Computed values

O5Ta2 (space group Cmmm) / PBEsol (remark: doubtful) / mean phonon thermal conductivity κph at a temperature of 300 K 12.15 W m-1 K-1 / direction-averaged lattice contribution to the thermal conductivity at 300 K with every element isotopically pure 12.16 W m-1 K-1; vs experiment: O5Ta2 (phase not stated): thermal conductivity = 0.12 W/(m K) (cross-plane, 0.5-2.0 um sputtered film on silicon)
CaF2 (space group Fm-3m) / PET-MAD-S 1.6 (machine-learned potential) / mean phonon thermal conductivity κph at a temperature of 300 K 8.657 W m-1 K-1 / direction-averaged lattice contribution to the thermal conductivity at 300 K with every element isotopically pure 8.696 W m-1 K-1; vs experiment: thermal conductivity = 9.7 W/(m K) (295 K, two-strip method)
kesterite Cu2S4SnZn / PET-OMat-S (machine-learned potential) / mean phonon thermal conductivity κph at a temperature of 300 K 7.723 W m-1 K-1 / κ_lat ⊥ c at 300 K 7.816 W m-1 K-1 / c-axis κ_lat at 300 K 7.536 W m-1 K-1 / direction-averaged lattice contribution to the thermal conductivity at 300 K with every element isotopically pure 7.797 W m-1 K-1; vs experiment: thermal conductivity = 5.1 W/(m K) (single crystal, 295 K, 3-omega method), thermal conductivity = 4.72 W/(m K) (300 K)
Cu2InO4Y (space group R-3m), 1 + 1 superlattice / PET-OMat-S (machine-learned potential) / mean phonon thermal conductivity κph at a temperature of 300 K 11.81 W m-1 K-1 / κ_lat ⊥ c at 300 K 10.87 W m-1 K-1 / c-axis κ_lat at 300 K 13.69 W m-1 K-1 / direction-averaged lattice contribution to the thermal conductivity at 300 K with every element isotopically pure 11.93 W m-1 K-1
ordered Ga0.5Al0.5P0.5Sb0.5 (space group Pmm2), +1% biaxial strain in the (010) plane / PET-MAD-S 1.6 (machine-learned potential) / mean phonon thermal conductivity κph at a temperature of 300 K 25.60 W m-1 K-1 / direction-averaged lattice contribution to the thermal conductivity at 300 K with every element isotopically pure 26.26 W m-1 K-1
ordered In0.5Al0.5N (space group R3m), -0.8% biaxial strain in the (10-10) plane / PET-OMat-S (machine-learned potential) / mean phonon thermal conductivity κph at a temperature of 300 K 78.94 W m-1 K-1 / κ_lat ⊥ c at 300 K 85.40 W m-1 K-1 / c-axis κ_lat at 300 K 66.03 W m-1 K-1 / direction-averaged lattice contribution to the thermal conductivity at 300 K with every element isotopically pure 79.92 W m-1 K-1
MgN2Zr (space group R-3m) / PET-OMAD-S+D3(BJ) (machine-learned potential) / mean phonon thermal conductivity κph at a temperature of 300 K 18.96 W m-1 K-1 / κ_lat ⊥ c at 300 K 22.10 W m-1 K-1 / c-axis κ_lat at 300 K 12.69 W m-1 K-1 / direction-averaged lattice contribution to the thermal conductivity at 300 K with every element isotopically pure 19.87 W m-1 K-1
Al5As3Sb2 (space group Imm2), +3% biaxial strain in the (001) plane / PET-MAD-S 1.6 (machine-learned potential) / mean phonon thermal conductivity κph at a temperature of 300 K 29.92 W m-1 K-1 / direction-averaged lattice contribution to the thermal conductivity at 300 K with every element isotopically pure 30.42 W m-1 K-1
α-Sn (space group Fd-3m), +3% biaxial strain in the (001) plane / PET-MAD-S 1.6 (machine-learned potential) / mean phonon thermal conductivity κph at a temperature of 300 K 16.17 W m-1 K-1 / κ_lat ⊥ c at 300 K 16.93 W m-1 K-1 / c-axis κ_lat at 300 K 14.66 W m-1 K-1 / direction-averaged lattice contribution to the thermal conductivity at 300 K with every element isotopically pure 17.02 W m-1 K-1; vs experiment: unstrained Sn (I41/amd): thermal conductivity = 67 W/(m K) (273 K), thermal conductivity = 74 W/(m K) (in the basal plane, 300 K); unstrained Sn (β, I41/amd): thermal conductivity = 52 W/(m K) (single crystal, along c, 298 K)
2H-Se2W, +4.5% shear strain between [11-20] and [0001] / PET-OMat-S+D3(BJ) (machine-learned potential) / mean phonon thermal conductivity κph at a temperature of 300 K 32.73 W m-1 K-1 / κ_lat ⊥ c at 300 K 48.15 W m-1 K-1 / c-axis κ_lat at 300 K 1.890 W m-1 K-1 / direction-averaged lattice contribution to the thermal conductivity at 300 K with every element isotopically pure 35.47 W m-1 K-1; vs experiment: unstrained Se2W (P63/mmc): thermal conductivity = 2.45 W/(m K) (along c, 295 K, time-domain thermoreflectance), thermal conductivity = 40 W/(m K) (in the basal plane, 295 K, time-domain thermoreflectance), thermal conductivity = 2.2 W/(m K) (along c, 295 K, time-domain thermoreflectance)
α-GeTe (space group R3m), at 1 GPa / r2SCAN (remark: doubtful) / mean phonon thermal conductivity κph at a temperature of 300 K 3.837 W m-1 K-1 / κ_lat ⊥ c at 300 K 4.472 W m-1 K-1 / direction-averaged lattice contribution to the thermal conductivity at 300 K with every element isotopically pure 3.952 W m-1 K-1; vs experiment: GeTe (R3m) at ambient pressure: thermal conductivity = 4.4 W/(m K), thermal conductivity = 1.75 W/(m K) (polycrystal, 295 K, less the electrons' part, laser flash)
ordered Cd0.5Hg0.5Te (space group P-4m2), 2 + 2 superlattice / PET-MAD-S 1.6 (machine-learned potential) / mean phonon thermal conductivity κph at a temperature of 300 K 1.414 W m-1 K-1 / κ_lat ⊥ c at 300 K 1.414 W m-1 K-1 / c-axis κ_lat at 300 K 1.413 W m-1 K-1 / direction-averaged lattice contribution to the thermal conductivity at 300 K with every element isotopically pure 1.419 W m-1 K-1